Task: estimate the r²SCAN+SOC result for RbAgBr₂ in No. 166.
Answer: atomic volume 31.3 Å³/atom

Task: estimate the PET-MAD-S 1.6 (machine-learned potential) result for Mg₂ZnCdS₄ in No. 82.
Answer: atomic volume 22.5 Å³/atom

Task: estimate the r2SCAN result for GaAlB₂N₄ in No. 160 (under biaxial strain of +0.5% in the (0001) plane).
Answer: atomic volume 8.5 Å³/atom

Q: What does SevenNet-l3i5 (machine-learned potential) give for PtAg5 in Cmmm?
A: The atomic volume is 17.6 Å³/atom.

Task: estimate the r2SCAN result for PtZn in No. 129.
Answer: atomic volume 14.6 Å³/atom
Experimentally, PtZn (P4/mmm) has a volume of 14.40 Å³/atom (diffraction).

Task: estimate the HSE06 result for MgSn5 in P-62m (+2.25% uniaxial strain along [0001]).
Answer: atomic volume 26.2 Å³/atom

Task: estimate the PBEsol result for CuZn₃Te₄ in No. 215 (under biaxial strain of -1% in the (110) plane).
Answer: atomic volume 26.6 Å³/atom

Task: estimate the PBEsol result for TiPdS2 in P-6m2.
Answer: atomic volume 17.1 Å³/atom

Q: What does PBEsol give for BaCaCdO₃ in No. 63?
A: The atomic volume is 17.6 Å³/atom.

Task: estimate the r²SCAN+D3(BJ)-ATM result for Mg₂CdZnSe₂S₂ in No. 5.
Answer: atomic volume 23.8 Å³/atom

Task: estimate the PBEsol result for Pd₃PtIn₄ in No. 6.
Answer: atomic volume 17.8 Å³/atom

Task: estimate the r²SCAN+D3(BJ) result for 2H-VTe₂.
Answer: atomic volume 25.9 Å³/atom
When VTe2 (C2/m) is measured, the volume is 24.47 Å³/atom (diffraction).

Q: What does PBEsol give for PtAuCuIn in No. 22?
A: The atomic volume is 15.8 Å³/atom.

Task: estimate the HISS+SOC result for SrW₂O₆ in No. 12 (under biaxial strain of -1% in the (001) plane).
Answer: atomic volume 13.7 Å³/atom

Q: What does PBEsol give for CuNiSn₄ in No. 123?
A: The atomic volume is 20.8 Å³/atom.

Q: What does PET-OMat-S (machine-learned potential) give for CoPdNi₄ in No. 156 (+1.2% [112̄0] uniaxial strain)?
A: The atomic volume is 11.7 Å³/atom.

Q: What does PBEsol give for NaInZrF₆ in No. 149?
A: The atomic volume is 18.5 Å³/atom.

Q: What does PBEsol give for Ni2MnCu in C2/c (remark: not the ground state)?
A: The atomic volume is 11.2 Å³/atom.

Q: What does MACE-MPA-0 (machine-learned potential) give for BaSrSe2O8 in P-3m1?
A: The atomic volume is 19.3 Å³/atom.

Q: What does PBEsol give for Ag2Cu2TiS4 in I-42m?
A: The atomic volume is 19.0 Å³/atom.

Task: estimate the BEEF-vdW result for SO₂ in No. 41 (under 3 GPa pressure).
Answer: atomic volume 16.6 Å³/atom
Experimentally, SO2 (Aea2) at ambient pressure has a volume of 18.45 Å³/atom (143 K, diffraction).

Task: estimate the r²SCAN+D3(BJ) result for beta-GaSe in P63/mmc (-1% biaxial strain in the (10-10) plane).
Answer: atomic volume 24.2 Å³/atom
When unstrained GaSe (P63/mmc) is measured, the volume is 24.24 Å³/atom (diffraction).

Task: estimate the OFR2 result for Fe₂AlGe in No. 123.
Answer: atomic volume 11.3 Å³/atom

Task: estimate the HSE06 result for Pb₄SnSe₅ in No. 166.
Answer: atomic volume 29.0 Å³/atom

Q: What does MACE-MPA-0 (machine-learned potential) give for Sc₃Pt₂Mg in No. 123?
A: The atomic volume is 19.5 Å³/atom.

Task: estimate the rev-vdW-DF2 result for ScAgTe₂ in No. 115.
Answer: atomic volume 31.0 Å³/atom

Task: estimate the PET-MAD-S 1.6 (machine-learned potential) result for SrAgPdGe₂ in No. 119.
Answer: atomic volume 20.4 Å³/atom

Q: What does r²SCAN+SOC give for chalcopyrite-type ZnSiP₂?
A: The atomic volume is 18.9 Å³/atom.

Q: What does TM give for Hf₂N₂O in No. 139?
A: The atomic volume is 17.2 Å³/atom.

Task: estimate the SevenNet-0 (machine-learned potential) result for Co₂FePd₅ in No. 139.
Answer: atomic volume 14.1 Å³/atom

Q: What does r²SCAN+SOC give for Ti₃V₃C₂N₄ in No. 156?
A: The atomic volume is 9.2 Å³/atom.

Task: estimate the MACE-MPA-0 (machine-learned potential) result for LiInMn2Sn2 in Imma.
Answer: atomic volume 20.7 Å³/atom